Benchmark for InF3 (R-3c)

Density. Calculations give 4.87 g/cm³ with rev-vdW-DF2, 4.355 g/cm³ with DFT-PBE, 4.82 g/cm³ with r²SCAN+U, 4.81 g/cm³ with HSE06+D3, 4.684 g/cm³ with DFT-PBEsol, 4.83 g/cm³ with DFT (r2SCAN), 5.11 g/cm³ with r²SCAN+U+rVV10, 4.33 g/cm³ with hybrid DFT (HSE06), 5.11 g/cm³ with r²SCAN+rVV10 and 4.34 g/cm³ with PBE0. In the lab it is 4.39 g/cm³ (hexagonal, 298 K) and 4.4 g/cm³.

Volume. Calculations give 17.34 Å³/atom with BLYP, 14.47 Å³/atom with optB88-vdW, 16.41 Å³/atom with hybrid DFT (HSE06), 15.23 Å³/atom with DFT-PBEsol, 14.4 Å³/atom with optB86b-vdW, 14.77 Å³/atom with DFT (r2SCAN), 15.03 Å³/atom with PET-OMat-S+D3(BJ) (machine-learned potential), 16.44 Å³/atom with PBE0, 16.13 Å³/atom with revPBE, 13.49 Å³/atom with DFT (LDA), 14.72 Å³/atom with vdW-DF-cx, 15.17 Å³/atom with CHGNet 0.3.0 (machine-learned potential), 16.38 Å³/atom with DFT-PBE and 14.16 Å³/atom with PET-MAD-S 1.6+D3(BJ) (machine-learned potential). Measurements give 15.19 Å³/atom (diffraction).

Lattice constant c. Calculations give 14.66 Å with r²SCAN+D3, 14.56 Å with DFT (LDA), 14.28 Å with HSEsol, 14.72 Å with PBE+D3, 14.68 Å with RPBE, 14.48 Å with MS2, 14.38 Å with hybrid DFT (HSE06), 14.8 Å with optB88-vdW, 14.7 Å with DFT (r2SCAN), 14.77 Å with optB86b-vdW, 14.37 Å with PBE0, 14.64 Å with revPBE, 14.48 Å with DFT-PBEsol and 14.57 Å with DFT-PBE. Measurements give 14.43 Å (VF3 type) and 14.377 Å (diffraction).